Computed values

DFT-LDA run on NbRu6Ta (P4/mmm), (001) plane strained biaxially by -1.6% finished: (001) out-of-plane strain = 1.807 %
DFT (PBE) run on Al3V2Zn9 (P-3m1) finished: a = 5.477 Å, length of lattice vector c = 8.665 Å
PET-OMat-S (machine-learned potential) run on GeSi7Zr4 (C2) finished: G_VRH = 80.65 GPa, VRH Young's modulus = 196.8 GPa
DFT (PBE) run on AlNa2O4V (C2/m), antiferromagnetic order between adjacent (001) planes finished: average volume per atom = 10.2 Å³/atom
PET-OMat-S (machine-learned potential) run on CdTe2Zn (P3m1) (remark: without LO-TO splitting) finished: highest phonon wavenumber at q = 0 (without LO–TO splitting) = 164 cm-1
DFT (PBE) run on HfLiZr2 (Pmm2), external pressure of 3 GPa finished: electronic density of states near the Fermi level (within about 0.2 eV) = 1.157 states/eV per atom
DFT-LDA run on AlInSc2Se6 (R3) (remark: doubtful: it includes the strain energy of another functional's geometry) finished: formation energy from the elements = -1.16 eV per atom
PET-MAD-S 1.6 (machine-learned potential) run on GeSi3Ti4 (Cmmm), under +3.6% shear between [010] and [001] finished: energy difference ΔE with respect to the unstrained lattice = 0.721 meV per atom, shear stress σs = 0.293 GPa
DFT (PBE) run on ScVW (Imma) (remark: doubtful) finished: magnetization M = 0.29 μ_B/atom
PET-OMat-S (machine-learned potential) run on Pt2Si3Zr (Pmc2_1) (remark: without LO-TO splitting) finished: highest phonon wavenumber at q = 0 (without LO–TO splitting) = 385 cm-1
DFT (PBEsol) run on LiNa2CuSe2 (P-6m2), +0.5% biaxial strain in the (0001) plane finished: lowest zone-centre optic mode frequency (negative when imaginary) = 64.03 cm-1
PBE+D3 run on Ga3InSb4 (P-43m) finished: average volume per atom = 30.8 Å³/atom
SevenNet-0 (machine-learned potential) run on LaNaO6Zr2 (I-42m), (001) plane strained biaxially by -3% finished: energy difference ΔE with respect to the unstrained lattice = 20.67 meV per atom, mean in-plane normal stress in the tension-positive convention = -8.164 GPa
PET-OMat-S (machine-learned potential) run on hexagonal FeSe (P63/mmc), -0.75% biaxial strain in the (0001) plane finished: average volume per atom = 16.6 Å³/atom; vs measured: unstrained FeSe (P63/mmc): volume = 17.02 Å³/atom (diffraction)
DFT (PBEsol) run on AsNb4P5Ta2 (Imm2), +2% uniaxial deformation along [001] finished: average volume per atom = 15.9 Å³/atom
r2SCAN meta-GGA run on FeSi-type GeRu, external pressure of 6 GPa finished: average volume per atom = 13.9 Å³/atom
WC run on SrZn5 (P6/mmm) finished: average volume per atom = 17.8 Å³/atom; vs measured: SrZn5 (Pnma): volume = 19.59 Å³/atom (diffraction)
DFT (PBEsol) run on CuF4In (C2/m), ε_biax = -2.4% in the (001) plane, all other strains zero finished: mean in-plane normal stress in the tension-positive convention = -2.867 GPa
rev-vdW-DF2 run on GeO2Pb (Cm) (remark: doubtful) finished: direction-averaged hole mass mh (harmonic mean) = 2.242 mₑ
r2SCAN+rVV10 run on WTi4C5 (R-3m) finished: average volume per atom = 10.1 Å³/atom
DFT (PBE) run on V7WCN5 (Amm2), on the lattice of Nb7WCN5 (remark: doubtful) finished: maximum spin magnetic moment on a single atom = 0.785 Bohr magnetons
SCAN run on MgZrTiO5 (Amm2), +4.5% shear strain between [100] and [010] finished: energy difference ΔE with respect to the unstrained lattice = 6.558 meV per atom, shear stress σs = 3.781 GPa
rev-vdW-DF2 run on B2 PtSc finished: compression modulus = 145 GPa
DFT (PBEsol) run on CGe2O6 (C2), with the lattice vectors of Si2CO6 finished: compression modulus = 101 GPa